When ordered W0.5Mo0.5 in Cmmm (+1% uniaxial strain along [001]) is calculated with PBE, the atomic volume is 16.1 Å³ per atom.

We ran PBEsol on ordered Mg0.5Zn0.5O in C2/m (at 5 GPa) and found that its atomic volume is 9.3 Å³ per atom.

When CdBe2Te3 in C222 is calculated with PET-OMat-S (machine-learned potential), the atomic volume is 24.3 Å³ per atom.

When SnGeSi2O8 in I-4m2 is calculated with PBEsol, the atomic volume is 10.0 Å³ per atom.

We ran rigid-ion Morse (force field) on MgZn2O3 in Imm2 (at 10 GPa) and found that its atomic volume is 11.1 Å³ per atom.

When LiMn2Te4 in Fd-3m is calculated with PBE, the atomic volume is 26.8 Å³ per atom.

When Ti4MoCN4 in R3m is calculated with PW91, the atomic volume is 9.8 Å³ per atom.

When Ba2ZrTiO6 in P4/mmm (+1.5% biaxial strain in the (110) plane) is calculated with rigid-ion Morse (force field), the atomic volume is 14.0 Å³ per atom.

We ran PBEsol on Nb3Co3Ge2Si in P-6 and found that its atomic volume is 13.6 Å³ per atom.

We ran MACE-MPA-0 (machine-learned potential) on CdMn3Te4 in P-3m1 (at 1.5 GPa) and found that its atomic volume is 24.9 Å³ per atom.

We ran rigid-ion Morse (force field) on BaCaTi2O6 in P4/mmm and found that its atomic volume is 12.1 Å³ per atom.

When ordered CdSe0.4Te0.6 in I-4m2 (at 3 GPa) is calculated with PET-OMat-S (machine-learned potential), the atomic volume is 31.5 Å³ per atom.

We ran PBEsol on B2 ruthenium aluminide and found that its atomic volume is 13.2 Å³ per atom. In the lab, it shows a volume of 13.39 Å³/atom (diffraction).

We ran PET-OMAD-S+D3(BJ) (machine-learned potential) on ordered Na0.5Li0.5H in P4/mmm (-2% biaxial strain in the (001) plane) and found that its atomic volume is 9.9 Å³ per atom.

When Ga4PAs3 in Pm (at 1 GPa) is calculated with GFN1-xTB (tight binding), the atomic volume is 23.2 Å³ per atom.

When Mn2FePtNi12 in Pmmm (-1% biaxial strain in the (010) plane) is calculated with PBEsol, the atomic volume is 10.9 Å³ per atom.